Task: estimate the PBE+D3(BJ) result for rhombohedral Al2TeSe (space group R3m).
Answer: heat of formation -0.44 eV/atom

Q: What does rev-vdW-DF2 give for WVSe3Te (space group P3m1)?
A: The magnetic moment per atom is 0.14 μ_B/atom.

Q: What does SevenNet-l3i5 (machine-learned potential) give for orthorhombic SrCaZr2O6 (space group Pmm2)?
A: The softest optical mode frequency at q = 0 (negative if unstable) is 77.47 1/cm.

Q: What does PBEsol give for orthorhombic chromium(II) chloride (CrCl2) (space group Pnn2) (ε_biax = -2.4% in the (001) plane, all other strains zero)?
A: The average nearest-neighbor distance is 2.336 Å, the shortest Cl–neighbor distance in the first coordination shell is 2.336 Å and the maximum distance from Cl to its first-shell neighbors is 2.362 Å.

Task: estimate the LDA result for MgZnSnO4 (space group Imma) (at 3 GPa).
Answer: theoretical E_gap 1.53 eV

Q: What does rev-vdW-DF2 give for 1T-titanium ditelluride (ε_biax = -2.4% in the (0001) plane, all other strains zero)?
A: The N(E) within ~0.2 eV of E_F is 0.497 states/eV per atom, the average electron speed at the Fermi level is 4.601 10⁵ m/s, the E_strained − E_unstrained is 11.13 meV atom⁻¹ and the average in-plane normal stress (+ tensile, − compressive) is -2.879 GPa.

Q: What does r2SCAN give for a 2D form of Hf2TiSnS8?
A: The ionisation energy is 6.61 eV.

Q: What does SevenNet-0 (machine-learned potential) give for hcp Co (space group P63/mmc) (+1.2% biaxial strain in the (0001) plane)?
A: The softest optical mode frequency at q = 0 (negative if unstable) is 131.1 1/cm.

Task: estimate the rev-vdW-DF2 result for CaSnCl4 (space group P4/nmm).
Answer: a-axis lattice constant 5.328 Å, unit-cell edge length c 10.83 Å, mass density 3.247 g/cm³, average nearest-neighbor distance 2.749 Å, shortest Ca–neighbor distance in the first coordination shell 2.890 Å and maximum distance from Ca to its first-shell neighbors 2.899 Å

Q: What does SevenNet-0 (machine-learned potential) give for Ti3SiO8 (space group R-3)?
A: The heat of formation is -2.77 eV/atom.

Q: What does revTPSS give for cubic tin disulfide (SnS2) (space group Fd-3m) (+2% [110] uniaxial strain, lateral dimensions fixed)?
A: The E_strained − E_unstrained is 2.224 meV atom⁻¹ and the stress along the uniaxial loading direction (positive for tension) is 1.502 GPa.

Task: estimate the PBE result for GeSi2O6 (space group C222) (at 6 GPa).
Answer: a-axis lattice constant 5.093 Å, cell parameter along the b axis 8.856 Å, unit-cell edge length c 5.655 Å, mass density 2.927 g/cm³, average nearest-neighbor distance 1.621 Å and volumetric change -4.854 %

Task: estimate the PET-MAD-S 1.6+D3(BJ) (machine-learned potential) result for rhombohedral BiSb3Se3Te3 (space group R3m).
Answer: heat of formation -0.26 eV/atom

Q: What does PBE+U give for orthorhombic CaAgVO4 (space group Cmcm)?
A: The average volume per atom is 14.5 Å3/atom.
In the lab, CaAgVO4 (Pnma) shows a volume of 13.83 Å³/atom (diffraction).

Q: What does PBE give for orthorhombic LaCoO2S (space group Pmm2)?
A: The average volume per atom is 15.2 Å3/atom.

Q: What does r2SCAN+rVV10 give for monoclinic Sc6BN7 (space group C2/m)?
A: The average volume per atom is 10.7 Å3/atom.

Task: estimate the SevenNet-0 (machine-learned potential) result for tetragonal EuCa (space group P4/mmm) (remark: not the ground state).
Answer: softest optical mode frequency at q = 0 (negative if unstable) 76.06 1/cm

Q: What does PBE give for tetragonal HfNbO4 (space group P-4m2) ((001) biaxial strain, ε = +1%)?
A: The a-axis lattice constant is 3.614 Å, the unit-cell edge length c is 5.123 Å, the mass density is 8.323 g/cm³, the average nearest-neighbor distance is 2.062 Å, the shortest O–neighbor distance in the first coordination shell is 2.053 Å and the maximum distance from O to its first-shell neighbors is 2.071 Å.

Task: estimate the PBEsol result for rutile GeO2 (space group P42/mnm) (-1% biaxial strain in the (001) plane).
Answer: harmonic mean of the directional hole effective masses 1.234 mₑ, E_strained − E_unstrained 2.346 meV atom⁻¹ and average in-plane normal stress (+ tensile, − compressive) -3.842 GPa

Q: What does PBE give for orthorhombic Cu3Co5 (space group Pmm2)?
A: The heat of formation is 0.12 eV/atom.

Q: What does PBE give for monoclinic Ge2STe (space group Cm)?
A: The m_e* is 0.17 mₑ.

Q: What does PBE give for tetragonal BiAlO3 (space group I4/mcm)?
A: The heat of formation is -2.05 eV/atom.

Task: estimate the PBE result for Hg2AsBr (space group P3m1).
Answer: heat of formation -0.06 eV/atom

Task: estimate the PBE result for tetragonal LiCdPO4 (space group I-4) (ε_biax = +1.6% in the (110) plane, all other strains zero).
Answer: softest optical mode frequency at q = 0 (negative if unstable) 132.6 1/cm, one-third of the trace of the high-frequency dielectric tensor 2.754 and n_∞ (orientational average) 1.660